DFT results

Formula & Space group & Method & Result & expt. \\
\hline
rock salt tin monosulfide & - & r²SCAN & arithmetic mean of the Voigt and Reuss shear moduli 33.32 GPa; Hill-averaged Young's modulus 84.04 GPa; stiffness matrix element C11 143.5 GPa; stiffness matrix element C12 16.17 GPa; stiffness matrix element C44 20.94 GPa; Voigt-Reuss-Hill Poisson ratio ν$_{VRH}$ 0.261 & SnS (Pnma): shear modulus = 23.11 GPa (polycrystal, 97% dense, ultrasonic speeds), Young's modulus = 39.6 GPa (ultrasonic pulse echo), Poisson's ratio = 0.37 (ultrasonic pulse echo) \\
HfZrPd2Al2 & P-62m & PET-OMat-S (machine-learned potential) & arithmetic mean of the Voigt and Reuss shear moduli 47.35 GPa; Hill-averaged Young's modulus 126.7 GPa; stiffness matrix element C11 198.1 GPa; stiffness matrix element C12 89.28 GPa; stiffness matrix element C13 118.3 GPa; stiffness matrix element C33 138.1 GPa & - \\